Calculated properties

Cu₂F₃ (space group No. 167), using the Ag₂F₃ cell parameters / GGA-PBEsol / density of states within about 0.2 eV of the Fermi level: 0.964 states/eV per atom / spin polarisation near the Fermi level: -99.60 % / largest spin moment on one atom: 0.414 μB
ScTe (scandium monotelluride) (space group No. 194), relaxed from P63/mmc / GGA-PBEsol / density of states within about 0.2 eV of the Fermi level: 0.522 states/eV per atom / energy relative to the NiAs type structure: 8.810 meV/atom
AuNi (space group P4/mmm) / MS2 / density of states within about 0.2 eV of the Fermi level: 0.796 states/eV per atom / spin polarisation near the Fermi level: -60.64 % / largest spin moment on one atom: 0.816 μB
RuSi (ruthenium monosilicide) (space group No. 187) / LDA / density of states within about 0.2 eV of the Fermi level: 0.562 states/eV per atom / mean Fermi velocity: 6.640 10⁵ m/s
GdN (space group Fm-3m) / r²SCAN / density of states within about 0.2 eV of the Fermi level: 0.029 states/eV per atom / spin polarisation near the Fermi level: 99.95 % / largest spin moment on one atom: 6.791 μB [experiment: GdN (Fm-3m): ordered moment = 7 μB (film, 79.4 nm, for Gd, SQUID saturation magnetisation)]
Cs₂PbCuBr₆ (space group No. 225) / LDA (remark: doubtful) / density of states within about 0.2 eV of the Fermi level: 0.228 states/eV per atom
Pt₄GeSi (space group No. 12) / GGA-PBE / density of states within about 0.2 eV of the Fermi level: 0.251 states/eV per atom
Nb2SSe3 (space group P3m1) / GFN1-xTB (tight binding) / density of states within about 0.2 eV of the Fermi level: 1.509 states/eV per atom
Mg₂Co₃Ni₃C₂ (space group No. 115) / SCAN (remark: doubtful: a missing or small moment may come from starting with too little spin, or none) / density of states within about 0.2 eV of the Fermi level: 0.601 states/eV per atom
L12 Pt3Fe (space group Pm-3m) / r²SCAN (remark: not the ground state) / density of states within about 0.2 eV of the Fermi level: 0.768 states/eV per atom / mean Fermi velocity: 4.012 10⁵ m/s / spin polarisation near the Fermi level: -21.40 % / shear modulus (Hill average): 88.72 GPa / Young's modulus (Hill average): 237.7 GPa / elastic constant C11: 325.8 GPa
L21 ScAg₂In / LDA / density of states within about 0.2 eV of the Fermi level: 0.370 states/eV per atom / mean Fermi velocity: 6.344 10⁵ m/s
CaCo2PAs (space group I4mm) / PW91 / density of states within about 0.2 eV of the Fermi level: 0.553 states/eV per atom / spin polarisation near the Fermi level: 28.67 % / largest spin moment on one atom: 0.533 μB
D019 V₃Sn / GGA-PBEsol / density of states within about 0.2 eV of the Fermi level: 1.352 states/eV per atom
V₂AlGaO₆ (space group No. 146) / LDA / density of states within about 0.2 eV of the Fermi level: 0.590 states/eV per atom / spin polarisation near the Fermi level: -4.58 % / largest spin moment on one atom: 0.990 μB
Ni₃Cu₃Sn₂ (space group No. 166) / GGA-PBE / density of states within about 0.2 eV of the Fermi level: 0.459 states/eV per atom
rock-salt tantalum carbide (space group No. 225) / AM05 / density of states within about 0.2 eV of the Fermi level: 0.311 states/eV per atom / mean Fermi velocity: 9.659 10⁵ m/s / shear modulus (Hill average): 233.7 GPa / Young's modulus (Hill average): 572.6 GPa / elastic constant C11: 791.5 GPa / elastic constant C12: 124.7 GPa [experiment: shear modulus = 221 GPa, Young's modulus = 537 GPa (face-centered cubic), C11 = 595 GPa (B1, single crystal, ultrasonics), C12 = 150 GPa (B1, single crystal, neutron data)]